Simulation summary

Formula & Symmetry & lab value & Theory & Result \\
\hline
ZrOTe & P4/nmm & - & HSE06 hybrid DFT & computed lowest direct bandgap 1.60 eV; density 6.19 g/cc; E$_{hull}$ (compound itself excluded from the hull) 34 meV per atom \\
Ga$_2$Te$_5$ & I4/m & Ga2Te5 (I4/m): smallest direct gap 1.36 eV (film, optical absorption corrected for scattering) & HSE06 hybrid DFT & computed lowest direct bandgap 1.55 eV \\
zinc-blende BeTe & - & smallest direct gap 4.1 eV (zinc blende, 300 K, optical reflection) & r2SCAN meta-GGA & computed lowest direct bandgap 4.03 eV \\
K$_2$PdO$_2$ & Immm & - & HSE06 hybrid DFT & computed lowest direct bandgap 3.51 eV \\
AgCuGa2Te2Se2 & C2 & - & HSE06 hybrid DFT & computed lowest direct bandgap 1.19 eV \\
garnet-type Sr$_3$Sc$_2$Ge$_3$O$_{12}$ & - & - & HSE06 hybrid DFT & computed lowest direct bandgap 5.24 eV \\
CsGaSe$_3$ & P2$_1$/c & band gap 2.17 eV (monoclinic, one-dimensional chains with diselenide units, powder, UV/vis diffuse reflectance) & HSE06 hybrid DFT & computed lowest direct bandgap 2.80 eV \\
RbGdS$_4$ & P4/nbm & - & HSE06 hybrid DFT & computed lowest direct bandgap 2.49 eV \\